Computed values

Pt10SeS7 [P1] by GFN1-xTB (tight binding) (remark: doubtful: it includes the strain energy of another functional's geometry) → mixing enthalpy with respect to P21/c Pt5Se4 and P21/c Pt5S4 -0.221 meV per atom
alpha-K2ZnBr4, neutral Zn-site vacancy, 28 atoms per supercell by TM → theoretical largest gap near EF 2.304 eV, theoretical highest occupied to lowest unoccupied eigenvalue gap 1.248 eV
LaZrSi [P4/nmm], (100) surface, 4.3 Å film by hybrid DFT (HSE06) → theoretical VBM–CBM gap 0.00 eV
Sr2SnO4 [Cmce], Ga on the Sn site, 1 out of 4 by DFT (r2SCAN) → cell spin magnetic moment 1 μB, largest on-site spin moment 0.221 μB
Tl2LiAgIBrCl2 [Pmm2] by MACE-MPA-0 (machine-learned potential) → V/N 31.5 Å3/atom
Ba2Au6Tl3In3 [Pm] by TM (remark: doubtful: it includes the strain energy of another functional's geometry) → formation energy -0.35 eV per atom
WSnS3Se [Imm2] by HSE12s → DOS within ~0.4 eV of EF 0.228 states/eV per atom
UAsS [P4/nmm], (100) surface, 7.6 Å film by DFT (LDA) → DOS within ~0.2 eV of EF 2.219 states/eV per atom, spin polarization P close to the Fermi level 80.99 %, largest on-site spin moment 1.688 μB
Ti2Ni2Sn [P42/mnm] by DFT (PBEsol) → DOS within ~0.4 eV of EF 0.611 states/eV per atom
Co2Pt2Ni3 [R-3m], (11-20) surface plane, thickness t = 6.5 Å by r²SCAN+rVV10 → net spin moment 1.05 μ_B/atom
Hf5Ta2C7 [P-1], neutral Hf-on-Ta antisite, 28 atoms per supercell, pure elements as reference by hybrid DFT (HSE06) (remark: doubtful: it includes the strain energy of another functional's geometry) → ΔEf -0.51 eV
Ag6InSn [P-6m2], Bi on the Sn site, 1 out of 6 by hybrid DFT (HSE06) → substitution energy 0.26 eV
B1 BaO by DFT (PBEsol) → V/N 20.7 Å3/atom
TiTa2W8 [C2/m] by MACE-MPA-0 (machine-learned potential) → formation energy -0.08 eV per atom
Hf2TiN [Immm] by r²SCAN+D3(BJ)-ATM → formation energy -1.05 eV per atom
CaPd2Ga3 [P6/mmm], Y on the Ca site, 1 out of 6 by DFT (r2SCAN) → substitution energy -0.65 eV
HgZnTe2 [I-42d] by SCAN+rVV10 → V/N 30.6 Å3/atom
Ba2Ca2SbBiS [I4mm], Se on the S site, 1 out of 5 by hybrid DFT (HSE06) → substitution energy 0.70 eV
HfZr3Cr2Mn6 [R3m] by DFT (LDA) → DOS within ~0.4 eV of EF 1.206 states/eV per atom, spin polarization P close to the Fermi level 10.93 %, largest on-site spin moment 0.616 μB
Ir5Ge7 [I4mm], neutral Ir-on-Ge antisite (5-fold site), 36 atoms per supercell by hybrid DFT (HSE06) → DOS within ~0.4 eV of EF 0.298 states/eV per atom
Be2Zn2CdSSe4 [Imm2] by DFT (r2SCAN) → hole effective mass (harmonic mean over directions) 0.680 mₑ, mixing enthalpy with respect to Imm2 Be2Cd3SSe4 and Imm2 Be2Zn3SSe4 7.068 meV per atom
LiNbO2 [R3m] by r²SCAN+D3(BJ) → V/N 9.5 Å3/atom [measured: LiNbO2 (P63/mmc): volume = 9.66 Å³/atom (diffraction)]
Hf3S4Te2 [C2/m], Bi substituting for Hf (5-fold site), 1 in 9 by r²SCAN-L (remark: doubtful: the average over energy may be far from the value at the Fermi level itself, and can even change the other way) → DOS within ~0.4 eV of EF 0.137 states/eV per atom
RaCa2Sb2 [P-3m1] by DFT (PBEsol) → average electron effective mass 0.50 mₑ